Computed values

According to LDA, 2H-SnS2 (P-3m1) (-1% biaxial strain in the (0001) plane) has a mean electron effective mass of 0.36 electron masses.

When Ti (P63/mmc) is measured, the volume is 17.64 Å³/atom (diffraction). At the AM05 level, hexagonal close-packed Ti shows a volume of 16.7 Å³ per atom.

According to r²SCAN, orthorhombic MoWC₂ (Pmm2) (1 + 1 superlattice) has a density of states within about 0.4 eV of the Fermi level of 0.174 states/eV per atom, a Drude plasma energy (mean over directions) of 3.632 eV and a resistivity times mean free path, ρλ (mean over directions) of 21.24 10⁻¹⁶ Ω m².

When YIr2 (Fd-3m) is measured, a = 7.524 Å (C15 Cu2Mg type). According to r²SCAN, C15 YIr2 (Fd-3m) has a density of 14.68 g/cm³, a mean distance to the nearest neighbour of 2.819 Å, a lattice constant a of 7.539 Å and a mean distance from the Y site to its 16 nearest neighbours of 3.160 Å.

At the GFN1-xTB (tight binding) level, tetragonal InAl₂PAs₂ (I-4m2) (+1.5% biaxial strain in the (001) plane) shows a volume of 23.5 Å³ per atom.

At the PBE level, tetragonal CaNi₂P₂ (I4/mmm) (on the lattice of CaNi2Si2) shows a calculated band gap of 0.00 eV.

At the PET-OMAD-S (machine-learned potential) level, cubic NbRu₂Ta (Fm-3m) shows a volume of 15.5 Å³ per atom.

According to PET-OMat-S (machine-learned potential), tetragonal GaBP₂ (P-4m2) (remark: doubtful: the cell and its end members may not have kept one structure) has an energy of mixing from BP and GaP in the F-43m structure of 227.3 meV/atom.

At the PET-OMAD-S (machine-learned potential) level, TiTaVC2 (R3m) shows a formation energy of -0.66 eV per atom.

According to PBEsol, rhombohedral Ca₂N (R-3m) (+1.5% biaxial strain in the (0001) plane) has a strain normal to the (0001) plane of -0.331 %.

According to MACE-MPA-0 (machine-learned potential), trigonal Mg₃Sb₂ (+1% uniaxial strain along [11-20]) has an energy relative to the unstrained cell of 0.341 meV/atom and a uniaxial stress, positive in tension of 0.400 GPa.

According to PBEsol, cubic NaSbF₆ (Fm-3m) has a lowest optical phonon at the zone centre (negative if imaginary) of -35.58 cm⁻¹.

According to r2SCAN+D4, hexagonal Be (P6₃/mmc) (at 6 GPa) has a density of states within about 0.2 eV of the Fermi level of 0.054 states/eV per atom.

Experimentally, SrF2 (Fm-3m) has a highest zone-centre phonon of 383 cm⁻¹ (fluorite, 300 K). At the PET-OMat-S (machine-learned potential) level, cubic SrF₂ (remark: without LO-TO splitting) shows a highest zone-center phonon frequency of 271 cm⁻¹.

When SrS (Fm-3m) at ambient pressure is measured, the volume is 27.27 Å³/atom (diffraction). At the PBE level, NaCl-type SrS (at 2 GPa) shows a volume of 26.7 Å³ per atom.

When TiC (Fm-3m) is measured, the volume is 10.13 Å³/atom (diffraction). According to rVV10, rock-salt TiC has a volume of 10.3 Å³ per atom.

According to LDA, cubic Rb₂Te (-3% uniaxial strain along [001], other dimensions held) has an energy relative to the unstrained cell of 3.802 meV/atom and a uniaxial stress, positive in tension of -0.727 GPa.

At the r²SCAN level, In (I4/mmm) (at 0.5 GPa) shows a resistivity times mean free path, ρλ (in the basal plane) of 6.708 10⁻¹⁶ Ω m² and a resistivity times mean free path, ρλ (along c) of 7.641 10⁻¹⁶ Ω m².

According to PBEsol, orthorhombic SrPd (Cmcm) has a volume of 26.2 Å³ per atom.

At the PBEsol+D3 level, cristobalite-type BPO₄ (I-4) (+1% biaxial strain in the (110) plane) shows an energy relative to the unstrained cell of 1.183 meV/atom and a mean in-plane stress, positive in tension of 1.883 GPa.

When Si (Fd-3m) is measured, the volume is 20.02 Å³/atom (298 K, diffraction). At the SCAN level, hexagonal diamond Si (P63/mmc) shows a volume of 20.1 Å³ per atom.

At the GFN1-xTB (tight binding) level, GeC (R-3m) (+2.4% biaxial strain in the (0001) plane) shows an energy relative to the unstrained cell of 14.69 meV/atom and a mean in-plane stress, positive in tension of 7.214 GPa.

According to LDA, tetragonal Al₂GaN₃ (I4/mmm) has a mean electron effective mass of 0.47 electron masses.

According to PBEsol, hexagonal WNbC₂ (P-6m2) has a resistivity at 300 K of 26.7 μΩ cm.